According to r2SCAN+rVV10, Cu13Ti5Se16 (space group I-42m, no. 121) (remark: the magnetic order is undecided) has a maximum magnetic moment on an individual atom of 0.88 μ_B, a Js of 0.02 T, a modulus of the electron spin polarization P(EF) of 100 % and a magnetic energy difference ΔE = E_other − EFM (lowest-energy other order) of 0.0 meV per magnetic atom.
According to r2SCAN+U+rVV10, WCl4 (space group P-1) has a maximum magnetic moment on an individual atom of 1.20 μ_B, a Js of 0.00 T and a magnetic energy difference ΔE = E_other − EFM (lowest-energy other order) of -7 meV per magnetic atom.
According to DFT-r2SCAN, BaFe2(PO4)2 (space group C2, no. 5) has a maximum magnetic moment on an individual atom of 3.35 μ_B, a Js of 0.00 T and a magnetic energy difference ΔE = E_other − EFM (lowest-energy other order) of -19 meV per magnetic atom. In the lab, BaFe2(PO4)2 (R-3) shows an ordered moment of 5 μB (for Fe, powder neutron diffraction).
According to DFT-r2SCAN, Zn3FeTeSe3 (space group Pmm2) has a maximum magnetic moment on an individual atom of 3.27 μ_B, a Js of 0.00 T and a magnetic energy difference ΔE = E_other − EFM (lowest-energy other order) of -68 meV per magnetic atom.
At the DFT-r2SCAN level, NaRa2OsO6 (space group P-3m1, no. 164) (remark: the magnetic order is undecided) shows a maximum magnetic moment on an individual atom of 0.46 μ_B, a Js of 0.08 T and a modulus of the electron spin polarization P(EF) of 100 %.
At the r2SCAN+U level, LiMn2O2(PO4) (space group P-1, no. 2) shows a maximum magnetic moment on an individual atom of 3.25 μ_B, a Js of 0.00 T and a magnetic energy difference ΔE = E_other − EFM (lowest-energy other order) of -37 meV per magnetic atom.
At the r2SCAN+rVV10 level, Ag2MnSnSe4 (space group Pmn21, no. 31) shows a maximum magnetic moment on an individual atom of 4.25 μ_B, a Js of 0.00 T and a magnetic energy difference ΔE = E_other − EFM (lowest-energy other order) of -6 meV per magnetic atom.
At the r2SCAN+U level, Li3Ni2MnO6 (space group C2, no. 5) shows a maximum magnetic moment on an individual atom of 2.68 μ_B, a Js of 0.70 T and a magnetic energy difference ΔE = E_other − EFM (lowest-energy other order) of 5 meV per magnetic atom.
At the DFT-r2SCAN level, cerium tetraboride (space group P4/mbm, no. 127) shows a maximum magnetic moment on an individual atom of 0.22 μ_B, a Js of 0.06 T and a modulus of the electron spin polarization P(EF) of 30 %.
According to r2SCAN+rVV10, LiV2I6 (space group Fdd2) has a maximum magnetic moment on an individual atom of 2.37 μ_B, a Js of 0.20 T, a modulus of the electron spin polarization P(EF) of 100 % and a magnetic energy difference ΔE = E_other − EFM (lowest-energy other order) of 8.9 meV per magnetic atom.
According to DFT-r2SCAN, GdV2B6 (space group P6/mmm, no. 191) has a maximum magnetic moment on an individual atom of 7.00 μ_B, a Js of 0.98 T, a modulus of the electron spin polarization P(EF) of 1 % and a magnetic energy difference ΔE = E_other − EFM (lowest-energy other order) of 0.0 meV per magnetic atom.
According to r2SCAN+U, Mn3VO6 (space group P1, no. 1) has a maximum magnetic moment on an individual atom of 4.08 μ_B, a Js of 0.44 T and a magnetic energy difference ΔE = E_other − EFM (lowest-energy other order) of -9.9 meV per magnetic atom.
At the DFT-PBE level, NpMgGe (space group P4/nmm, no. 129) shows a maximum magnetic moment on an individual atom of 3.93 μ_B, a Js of 0.87 T, a modulus of the electron spin polarization P(EF) of 93 % and a magnetic energy difference ΔE = E_other − EFM (lowest-energy other order) of 92 meV per magnetic atom.
According to r2SCAN+rVV10, Cs2NbBr6 (space group I4/mmm, no. 139) has a maximum magnetic moment on an individual atom of 0.68 μ_B, a Js of 0.00 T and a magnetic energy difference ΔE = E_other − EFM (lowest-energy other order) of -4 meV per magnetic atom.
At the DFT-r2SCAN level, Mn2CoP2 (space group P-4m2, no. 115) shows a maximum magnetic moment on an individual atom of 3.41 μ_B, a Js of 0.00 T, a modulus of the electron spin polarization P(EF) of 0.0 % and a magnetic energy difference ΔE = E_other − EFM (lowest-energy other order) of -33 meV per magnetic atom.
At the DFT-PBE level, LiMg3MnTe5 (space group C2221, no. 20) shows a maximum magnetic moment on an individual atom of 3.85 μ_B, a Js of 0.14 T, a modulus of the electron spin polarization P(EF) of 100 % and a magnetic energy difference ΔE = E_other − EFM (lowest-energy other order) of 6 meV per magnetic atom.
According to r2SCAN+rVV10, cobalt chloride (space group Fd-3m, no. 227) has a maximum magnetic moment on an individual atom of 2.60 μ_B and a Js of 0.00 T. In the lab, CoCl2 (R-3m) shows an ordered moment of 3.15 μB (for Co, 4.2 K).
According to r2SCAN+rVV10, NiMn4O8 (space group R-3m, no. 166) has a maximum magnetic moment on an individual atom of 4.05 μ_B, a Js of 0.49 T and a magnetic energy difference ΔE = E_other − EFM (lowest-energy other order) of -73 meV per magnetic atom.
At the DFT-r2SCAN level, Sr2Mn3Ti2O10 (space group Imm2, no. 44) shows a maximum magnetic moment on an individual atom of 3.76 μ_B, a Js of 0.22 T and a modulus of the electron spin polarization P(EF) of 32 %.
At the r2SCANh level, NiAs-type CrSb (space group P63/mmc) shows a maximum magnetic moment on an individual atom of 3.44 μ_B, a Js of 0.00 T and a magnetic energy difference ΔE = E_other − EFM (lowest-energy other order) of -79 meV per magnetic atom. In the lab, CrSb (P63/mmc) shows an ordered moment of 2.8 μB (NiAs type, for Cr, neutron diffraction).
At the DFT-r2SCAN level, LaPt3O6 (space group Cmmm, no. 65) (remark: the magnetic order is undecided) shows a maximum magnetic moment on an individual atom of 0.08 μ_B, a Js of 0.03 T, a modulus of the electron spin polarization P(EF) of 27 % and a magnetic energy difference ΔE = E_other − EFM (lowest-energy other order) of 2.7 meV per magnetic atom.
According to DFT-PBE, MgTi2VO6 (space group R3, no. 146) has a maximum magnetic moment on an individual atom of 1.67 μ_B, a Js of 0.00 T and a magnetic energy difference ΔE = E_other − EFM (lowest-energy other order) of -23.8 meV per magnetic atom.
At the r2SCAN+U+rVV10 level, SrCaMnAlO5 (space group Cm) shows a maximum magnetic moment on an individual atom of 3.23 μ_B, a Js of 0.00 T and a magnetic energy difference ΔE = E_other − EFM (lowest-energy other order) of -9 meV per magnetic atom.
At the r2SCAN+U level, KScV3O5 (space group P2/m, no. 10) (remark: the magnetic order is undecided) shows a maximum magnetic moment on an individual atom of 2.22 μ_B, a Js of 0.15 T and a magnetic energy difference ΔE = E_other − EFM (lowest-energy other order) of -237 meV per magnetic atom.